Computed values

When FeCo4Ir7 (space group P2/m) is calculated with HSEsol, the magnetic moment per atom is 1.10 Bohr magnetons per atom.

When a freestanding sheet of CoC4N2H4Cl2 (space group Cmmm) (3-layer slab) is calculated with DFT-r2SCAN, the magnetic moment per atom is 0.23 Bohr magnetons per atom.

When Mo3Co (space group Pm-3n) is calculated with AM05+SOC, the magnetic moment per atom is 0.32 Bohr magnetons per atom.

When a freestanding sheet of MoTlOI4 (space group C2) (1 layer thick) is calculated with HISS (remark: not the ground state), the magnetic moment per atom is 0.14 Bohr magnetons per atom.

We ran r2SCAN+rVV10 on the (11-20) surface plane of KMnSbI6 (space group P312) (t_film = 7.6 Å) and found that its magnetic moment per atom is 0.56 Bohr magnetons per atom.

We ran DFT-r2SCAN on EuGa2Al2 (space group I4/mmm) and found that its magnetic moment per atom is 1.42 Bohr magnetons per atom. As measured, it has a saturation moment per atom of 1.4 μB (tetragonal ordered BaAl4-type, Al on 4d and Ga on 4e, single crystal, 1.8 K, magnetisation isotherms up to 7 T).

When RuCoNi3Ag3 (space group P1) is calculated with DFT-HSE06, the magnetic moment per atom is 0.82 Bohr magnetons per atom.

When the (100) surface plane of Zr2VN2 (space group C2/m) (t_film = 9.0 Å) is calculated with DFT-PBEsol, the magnetic moment per atom is 0.20 Bohr magnetons per atom.

When the (100) surface plane of Fe3Al2 (space group Fdd2) (t_film = 8.6 Å) is calculated with DFT-PBEsol (remark: doubtful: the cells may differ in a second way, such as a distortion that only some of them made, so their differences needn't come from the stated change), the magnetic moment per atom is 1.18 Bohr magnetons per atom.

When Pd5Ni (space group R32) is calculated with DFT-r2SCAN, the magnetic moment per atom is 0.45 Bohr magnetons per atom.

We ran SOGGA on the (11-20) surface plane of PbMn2Cl6 (space group P-31m) (t_film = 9.7 Å) and found that its magnetic moment per atom is 1.11 Bohr magnetons per atom.

We ran DFT-PBEsol on the (001) surface of Fe4Pt2Pd3 (space group C2/m) (15.3 Å film) and found that its magnetic moment per atom is 1.53 Bohr magnetons per atom.